First-principles data

| Compound | Space group | Case | Theory | Remark | Result | observed |
|---|---|---|---|---|---|---|
| InLuTe2 | R3m | - | GGA-PBEsol | - | shear modulus (Hill average) 20.33 GPa; Young's modulus (Hill average) 50.73 GPa; elastic constant C11 53.14 GPa; elastic constant C12 17.96 GPa; elastic constant C13 23.09 GPa; elastic constant C33 71.62 GPa | - |
| Cd8S6SeTe | R3m | +2% uniaxial deformation along [0001] | r²SCAN | - | lowest optical phonon at the zone centre (negative if imaginary) 17.29 cm⁻¹ | - |
| Hf4N | Pm-3m | - | r²SCAN | - | volume 18.2 Å³/atom | - |
| CaLiBi | I4/mmm | on the lattice of CaMgBi | HSE | - | theoretical band gap 0.00 eV | - |
| Ga3InPAs3 | Amm2 | - | r²SCAN+SOC | doubtful: it includes the strain energy of another functional's geometry | formation energy -0.41 eV/atom | - |
| SnCdNaRbS4 | I-4 | - | GGA-PBEsol | - | elastic Debye temperature 200.8 K | - |
| AuCsF6 | R-3m | biaxially strained by -1% in the (0001) plane | PBEsol+D3(BJ) | - | volume 17.5 Å³/atom | - |
| TaNiGa | I4mm | - | LDA | - | volume 13.5 Å³/atom | - |
| MoTeSe | Cm | - | rVV10 | - | hole mass (harmonic mean over directions) 1.240 m_e; shear modulus (Hill average) 25.57 GPa; Young's modulus (Hill average) 63.97 GPa; highest zone-centre vibration of the computed cell 299.9 cm⁻¹; Poisson's ratio (Hill average) 0.251 | - |
| LaCo2B2 | I4/mmm | -3% biaxial strain in the (001) plane | GGA-PBEsol | - | resistivity times mean free path, ρλ (along c) 11.04 10⁻¹⁶ Ω m²; energy relative to the unstrained cell 23.86 meV/atom; mean in-plane stress, positive in tension -9.642 GPa | - |
| Al2AsSb | R3m | - | r²SCAN+D3(BJ) | doubtful: it includes the strain energy of another functional's geometry | formation energy -0.38 eV/atom | - |
| ε-TiO | - | biaxially strained by -2.4% in the (10-10) plane | PET-MAD-S 1.6 (machine-learned potential) | - | volume 9.9 Å³/atom | unstrained TiO (Fm-3m): volume 9.11 Å³/atom (diffraction) |
| Al2GaInN4 | Cm | - | GGA-PBEsol | without LO-TO splitting | highest zone-center phonon 710 cm-1 | - |
| PtTe2 | P-3m1 | - | HSE | - | lowest optical phonon at the zone centre (negative if imaginary) 116.8 cm⁻¹ | - |
| Zn2Mg3Se5 | I-4m2 | +3% [110] uniaxial strain, lateral dimensions fixed | r²SCAN | - | mean distance to the nearest neighbour 2.543 Å; shortest distance from Se to its first shell of neighbours 2.497 Å; longest distance from Se to its first shell of neighbours 2.589 Å | - |
| alpha-VSr2O4 | I4/mmm | biaxially strained by +3% in the (001) plane | LDA | - | theoretical band gap 0.00 eV | VSr2O4 (I4/mmm): band gap 0.2 eV (film, optical conductivity) |
| Cu5Ag | P-62m | cell parameters taken from AgZn5 | WC | - | density of states within about 0.2 eV of the Fermi level 0.332 states/eV per atom | - |
| SnCuScS3 | P2_1/m | - | PET-OMAD-S (machine-learned potential) | without LO-TO splitting | highest zone-center phonon 305 cm-1 | - |
| matlockite-type BaFCl | P4/nmm | - | vdW-DF-cx | without LO-TO splitting | highest zone-center phonon 296 cm-1 | - |
| Ga2CdSiAs4 | I-42m | - | GGA-PBEsol | - | elastic constant C13 51.36 GPa; elastic constant C33 98.20 GPa; elastic constant C44 49.36 GPa; Poisson's ratio (Hill average) 0.265; longitudinal speed of sound in a polycrystal 4.770 km/s; transverse speed of sound in a polycrystal 2.696 km/s | - |
| In4NPAs2 | R3m | - | GGA-PBEsol | - | formation energy 0.01 eV/atom | - |
| KTlIn2Cl4 | P2/m | - | LDA | doubtful | electron effective mass 0.37 m_e | - |
| Zn2SrTeO6 | R-3 | - | r²SCAN | - | volume 13.8 Å³/atom | - |
| Mg5SSe4 | I4/mmm | biaxially strained by +0.75% in the (001) plane | BLYP | - | energy relative to the unstrained cell 0.891 meV/atom; mean in-plane stress, positive in tension 0.852 GPa | - |